First-principles data

compound & space group & system & method & remark & result & experiment \\
\hline
Fe$_2$PtNi$_5$ & Pmmm & - & rev-vdW-DF2 & - & N(E) within ~0.2 eV of E$_F$ 0.866 states/eV per atom; DOS spin polarization near E$_F$ -60.15 %; maximum spin magnetic moment on a single atom 2.937 Bohr magnetons & - \\
PbSiGe$_2$ & P3m1 & at 3 GPa & DFT-PBE & - & ΔV/V -5.229 % & - \\
KAgTe & P4/nmm & - & DFT-PBEsol & - & mean atomic volume 29 Å³ per atom & - \\
wurtzite SiGe & P63mc & -3.6% uniaxial strain along [0001], other dimensions held & GFN1-xTB (tight binding) & - & lowest optical phonon frequency at Γ (imaginary shown as negative) 53.05 1/cm & - \\
TiO$_2$ & P6$_4$22 & - & MS2 & - & computed electronic band gap 3.8 eV & TiO2 (phase not stated): band gap 3.04 eV \\
ScAlO$_3$ & R3c & - & DFT-HSE06 & - & computed electronic band gap 6.7 eV & - \\
Al$_3$P$_2$As & P3m1 & - & MACE-MPA-0 (machine-learned potential) & - & mean atomic volume 21 Å³ per atom & - \\
Ru3Co2Ni & P-3m1 & on the lattice of Fe3Co2Ni & DFT-PBEsol & - & net spin moment 0.5 Bohr magnetons per atom & - \\
AuCuSnBi & P3m1 & +1% biaxial strain in the (11-20) plane & DFT-PBE & without LO-TO splitting & highest optical phonon frequency at Γ 169 1/cm & - \\
LuPdZnAl & F$\bar{4}$3m & - & DFT-PBE & - & lowest optical phonon frequency at Γ (imaginary shown as negative) 93.54 1/cm & - \\
BiSbN$_2$Cl$_2$ & Cmmm & - & DFT-PBE & - & a 7.286 Å; unit cell dimension b 10.21 Å; lattice parameter c 3.262 Å; crystal density 5.878 g/cm³; avg. NN distance r$_{NN}$ 2.354 Å; shortest N nearest-neighbour distance 2.105 Å & - \\
VSe$_2$ & P$\bar{3}$m1 & - & DFT-PBEsol & not the ground state; doubtful & net spin moment 0.0 Bohr magnetons per atom & - \\
wurtzite GaAs & P63mc & - & DFT-PBEsol & - & mean atomic volume 23 Å³ per atom & GaAs (F-43m): volume 22.59 Å³/atom (diffraction) \\
ordered W$_{0.5}$Mo$_{0.5}$O$_3$ & P2$_1$/m & P21/m order with 33% unlike pairs & rev-vdW-DF2 & - & mean atomic volume 13 Å³ per atom & - \\
Ge$_2$BiSb$_3$Te$_8$ & Cm & - & vdW-DF2 & - & E$_f$ -0.1 eV per atom & - \\
WCoNi$_2$ & Pmmm & - & SevenNet-0 (machine-learned potential) & not the ground state & E$_f$ -0.1 eV per atom & - \\